- Al₂₃GdGeSi₅O₄₈ [Pm]: r²SCAN volume 9.7 Å³ per atom
- Ge₂SiSe₄Br₄ [P222₁]: r2SCAN+rVV10 volume 31.9 Å³ per atom
- BiZn₂CuNi₂ [P4/nmm]: r²SCAN volume 15.5 Å³ per atom
- Zr2O3Se [P4/nmm]: r2SCAN+rVV10 volume 14.0 Å³ per atom
- BaSi₄O₉ [C2/m]: PBE0 volume 14.8 Å³ per atom
- TlNi₁₁Nb₃Sb₂ [P4/mmm]: r²SCAN volume 15.1 Å³ per atom
- Nb₂Sr₂O₇ [Fd3̄m]: r²SCAN volume 13.7 Å³ per atom [experiment: Nb2Sr2O7 (Cmc21): volume 13.58 Å³/atom (diffraction)]
- Nb₆La₄O₁₉ [I222]: r²SCAN volume 12.9 Å³ per atom
- Sn₅As₆ [P3̄m1]: r²SCAN volume 28.8 Å³ per atom
- NbBiCs₅O₃ [Cmc2₁]: r2SCAN+rVV10 volume 39.9 Å³ per atom
- Be₄Ir₇Si₃ [R3̄m]: r²SCAN volume 11.7 Å³ per atom
- CdY₄AgNa₃F₁₈ [P3]: r²SCAN volume 12.2 Å³ per atom
- RbHfZr4O2N4 [P-6m2]: r²SCAN volume 13.0 Å³ per atom
- InBiO₃ [Pnma]: r²SCAN volume 13.7 Å³ per atom [experiment: volume 13.99 Å³/atom (diffraction)]
- PrCsF₄ [Pnma]: r2SCAN+rVV10 volume 17.3 Å³ per atom
- Y₂LaO₄ [R3̄m]: r2SCAN+rVV10 volume 14.5 Å³ per atom